Within HSE, CaMn2Sb2 (P-3m1, trigonal) is found to have a calculated direct band gap of 1.95 eV.
SbAs3Se6 (P21/m, monoclinic) was studied in HSE, where its calculated direct band gap equals 1.08 eV.
CaAu2O4 (I41/a) was studied in HSE, where its calculated direct band gap equals 3.35 eV.
Within HSE, Sr2Ti3O8 (C2/m) is found to have a calculated direct band gap of 4.71 eV, a calculated band-gap energy (incl. SOC) of 4.55 eV, a ρ_calc of 4.31 g cm⁻³ and an energy relative to competing phases of 29 meV/atom.
Bi3SbS6 (P21/m) was studied in HSE, where its calculated direct band gap equals 1.63 eV.
Within HSE, tetragonal BaTiO3 (P4mm) is found to have a calculated direct band gap of 3.77 eV. When it is measured, the smallest direct gap is 3.13 eV (tetragonal, single crystal, 298 K, from k^2 extrapolation, optical absorption edge).
ScIrO4 (P21/c, monoclinic) was studied in r²SCAN, where its calculated direct band gap equals 0.36 eV.
PtSO4 (C2/c, monoclinic) was studied in HSE, where its calculated direct band gap equals 3.68 eV.
Within HSE, Li2TiSiO5 (P4/nmm, tetragonal) is found to have a calculated direct band gap of 5.59 eV.
Ga2Al4O9 (P-3c1, trigonal) was studied in r²SCAN, where its calculated direct band gap equals 5.62 eV.
Within HSEsol, Cu3AsSe4 (I-42m, tetragonal) is found to have a calculated direct band gap of 0.38 eV, a ρ_calc of 5.80 g cm⁻³ and an energy relative to competing phases of -44 meV/atom. In experiments on Cu3AsSe4 (I-42m), the band gap is 0.88 eV (298 K) and the density is 5.61 g/cm³.
Within HSE, Ca2SnO4 (P4122, tetragonal) is found to have a calculated direct band gap of 4.67 eV, a ρ_calc of 4.29 g cm⁻³ and an energy relative to competing phases of 27 meV/atom. Experiment gives Ca2SnO4 (Pbam) a band gap of 5.05 eV.
TiSnO4 (Cmmm, orthorhombic) was studied in HSE, where its calculated direct band gap equals 3.40 eV and its calculated band-gap energy (incl. SOC) equals 3.40 eV.
MgNb2O6 (P42/mnm, tetragonal) was studied in HSE, where its calculated direct band gap equals 3.65 eV. Measurements on MgNb2O6 (Pbcn) find an optical gap of 4.2 eV (single crystal, 15 K, optical absorption edge).
Within HSE, K3Er4Cu5Te10 (Pmn21) (remark: 4f levels left out) is found to have a calculated direct band gap of 1.06 eV and a calculated band-gap energy (incl. SOC) of 0.93 eV.
Ca3Al3SbSi2O14 (P321) was studied in HSE, where its calculated direct band gap equals 6.17 eV, its ρ_calc equals 3.65 g cm⁻³ and its energy relative to competing phases equals -8 meV/atom.
Sb3AsTe6 (R3m, rhombohedral) was studied in HSE, where its calculated direct band gap equals 0.60 eV and its calculated band-gap energy (incl. SOC) equals 0.25 eV.
Ag2CdSnTe2Se2 (C2, monoclinic) was studied in HSE, where its calculated direct band gap equals 0.79 eV.
LiCoAsO4 (Pnma) was studied in r²SCAN+U, where its calculated direct band gap equals 2.99 eV and its calculated band-gap energy (incl. SOC) equals 2.98 eV.
zinc-blende GaSb was studied in HSE, where its calculated direct band gap equals 0.86 eV and its calculated band-gap energy (incl. SOC) equals 0.62 eV. In experiments on it, the band gap is 0.72 eV (sphalerite) and the band gap is 0.75 eV (zincblende, 300 K).
Within HSE, 2H-CuAlO2 (P63/mmc) is found to have a calculated direct band gap of 3.94 eV, a ρ_calc of 5.11 g cm⁻³ and an energy relative to competing phases of -35 meV/atom. As measured, CuAlO2 (delafossite, R-3m) has a density of 5.06 g/cm³.
Within PBE0, monoclinic Ga2O3 is found to have a calculated direct band gap of 4.90 eV, a ρ_calc of 5.92 g cm⁻³ and an energy relative to competing phases of -316 meV/atom. Experimentally, it has a smallest direct gap of 4.9 eV (β, ARPES) and a density of 5.88 g/cm³ (β, X-ray density).
Within HSE, CdAlSbS (R3m, rhombohedral) is found to have a calculated direct band gap of 1.02 eV and a calculated band-gap energy (incl. SOC) of 0.81 eV.
TlBO3 (R-3c, rhombohedral) was studied in HSE, where its calculated direct band gap equals 2.87 eV.